DFT results

Formula, Symmetry, Case, Method, Remark, Result, experiment
YSc, P-6m2, "(11-20) surface, 5.2 Å film", PET-OMat-S (machine-learned potential), -, specific surface energy 1.00 J/m^2, -
L12-ordered AgAu3, -, -, PBEsol, -, bulk elastic modulus 161 GPa, -
Au-Sn compound AuSn2, Fm-3m, "(111) facet, film thickness 3.8 Å", LDA, -, specific surface energy 0.52 J/m^2, -
rubidium potassium sodium sulfide (Rb2KNaS6), Cm, -, optB88-vdW, -, formation energy per atom -1.10 eV/atom, -
Li-Bi compound Li5Bi, R32, "(10-10) facet, film thickness 4.5 Å", PBE, -, DOS near EF (about ±0.2 eV) 0.412 states/eV per atom, -
cubic GaP, -, "(110) facet, film thickness 5.8 Å", PBE, -, electron affinity χ 4.89 eV, "electron affinity 3.74 eV ((110) face, photoemission ionisation energy less the band gap)"
GeSi3O8, Immm, -, PBEsol, -, average volume per atom 8.2 A^3/atom, -
hafnium nitride (Hf8N5), P-4m2, -, r²SCAN, -, unit-cell edge length a 4.485 Å; c-axis length 9.139 Å, -
ZnSiN2, R3m, "(11-20) facet, film thickness 9.1 Å", HSE06@PBE, -, ionization potential 6.30 eV, -
W2S3Se, Pm, -, HSE06@PBE, -, theoretical minimum vertical band gap 2.028 eV, -
Bi2Br3I3, Cm, "nanosheet, 2L", PBE+D3(BJ), -, average nearest-neighbour interatomic distance 2.960 Å; height difference Δz between the highest and lowest atoms 10.55 Å; mean interlayer spacing ⟨d⟩ 6.797 Å, -
alpha-GeSe, Pnma, "sheet, 1 layer", PBE0@PBE, -, electron affinity χ 2.86 eV, GeSe (Pnma): electron affinity 4.27 eV (ionisation energy less the band gap)
hafnium titanium nitride (Hf2TiN3), P-3m1, "neutral missing Hf atom (site 1 of 2), relative to the pure elements, supercell of 48 atoms", PET-MAD-S 1.6 (machine-learned potential), -, energy of formation 2.00 eV, -
cesium zinc mercury chloride (Cs4ZnHgCl8), Pm, -, PBEsol, -, electron effective mass 0.76 m₀, -
L12 LuPd3, -, "neutral missing Lu atom, supercell size: 32 atoms", PBE, doubtful, DOS near EF (about ±0.4 eV) 0.682 states/eV per atom, -
Hg-In compound HgIn, -, "thin film exposing the (11-20) face, around 7 angstroms thick, outermost mercury swapped out for lead", PBE, -, theoretical electronic band gap 0.00 eV, -